Computed values

According to PET-OMat-S (machine-learned potential), PtCoB2 (P21/m) has a bulk modulus of 250 GPa.
According to optB88-vdW, PtPdS₂ (R3m, rhombohedral) has a bulk modulus of 65 GPa.
At the MACE-MPA-0 (machine-learned potential) level, epsilon-cobalt monosilicide shows a bulk modulus of 254 GPa. When CoSi (P213) is measured, the bulk modulus is 207 GPa.
According to GGA-PBEsol, SrPdO2 (P4/mmm) (on the lattice of BaPdO2) has a bulk modulus of 74 GPa.
At the r2SCAN+rVV10 level, B2 AuMg (Pm-3m, cubic) shows a bulk modulus of 97 GPa.
At the PET-MAD-S 1.6 (machine-learned potential) level, Nb₂Ti₂ZrN₅ (R3m, rhombohedral) shows a bulk modulus of 240 GPa.
At the WC level, B1 indium nitride shows a bulk modulus of 170 GPa. Experiment gives it a bulk modulus of 170 GPa (rocksalt).
According to MACE-MPA-0 (machine-learned potential), LaCo₃B (Pm-3m, cubic) has a bulk modulus of 145 GPa.
According to PET-OMat-S (machine-learned potential), Ni₂CoGe₆ (I4/mmm, tetragonal) has a bulk modulus of 119 GPa.
According to r2SCAN+D3(BJ), Hg2ZnSTe2 (P3m1) has a bulk modulus of 47 GPa.
At the MACE-MPA-0 (machine-learned potential) level, Co₄WTi (F-43m, cubic) shows a bulk modulus of 209 GPa.
At the GGA-PBE level, rock-salt titanium carbide shows a bulk modulus of 252 GPa. Measurements on TiC (Fm-3m) find a bulk modulus of 240 GPa.